First-principles data

DFT-HSE06 run on YO2 (space group No. 2) finished: calculated least direct gap = 2.65 eV
DFT-HSE06 run on KCrF4 (space group No. 63) finished: calculated least direct gap = 4.98 eV
DFT-HSE06 run on Li6CuF12 (space group No. 148) finished: calculated least direct gap = 0.06 eV
r2SCAN+U run on Na2NiGaO4 (space group No. 10) finished: calculated least direct gap = 0.62 eV
DFT-HSE06 run on C14H16N6O2 (space group No. 9) finished: calculated least direct gap = 3.57 eV, calculated band gap with spin-orbit coupling = 3.57 eV
DFT-r2SCAN run on Ba4LaRu3O12 (space group Cm) finished: calculated least direct gap = 0.46 eV
DFT-HSE06 run on ZrS3 (space group No. 63) finished: calculated least direct gap = 1.82 eV, calculated band gap with spin-orbit coupling = 1.82 eV [expt.: ZrS3 (P21/m): band gap = 2.0 eV (roughly, at an unstated temperature); ZrS3 (ZrSe3 type, P21/m): smallest direct gap = 2.57 eV (single crystal, E perpendicular to b, optical absorption)]
DFT-HSE06 run on Rb3CeTb2S6 (space group No. 12) (remark: 4f levels left out) finished: calculated least direct gap = 2.92 eV
DFT-r2SCAN run on SrCuInS3 (space group No. 63) finished: calculated least direct gap = 0.84 eV
DFT-HSE06 run on Ba3Be2[B4O9(OH)](BO3) (space group No. 8) finished: calculated least direct gap = 5.19 eV, calculated band gap with spin-orbit coupling = 5.19 eV
DFT-HSE06 run on CrTa2F12 (space group P-1) finished: calculated least direct gap = 3.56 eV, calculated band gap with spin-orbit coupling = 3.51 eV
DFT-HSE06 run on C18H20Cl6N2Si2 (space group No. 2) finished: calculated least direct gap = 4.14 eV, calculated band gap with spin-orbit coupling = 4.12 eV
r2SCAN+rVV10 run on AlAsS4 (space group No. 112) finished: calculated least direct gap = 2.41 eV
DFT-HSE06 run on TlMgRuF6 (space group Cm) finished: calculated least direct gap = 2.68 eV
DFT-HSE06 run on Ba2Sc2O5 (space group Pbam) finished: calculated least direct gap = 4.32 eV, calculated band gap with spin-orbit coupling = 4.17 eV
DFT-HSE06 run on Rb3CeSc2Se6 (space group No. 12) finished: calculated least direct gap = 2.88 eV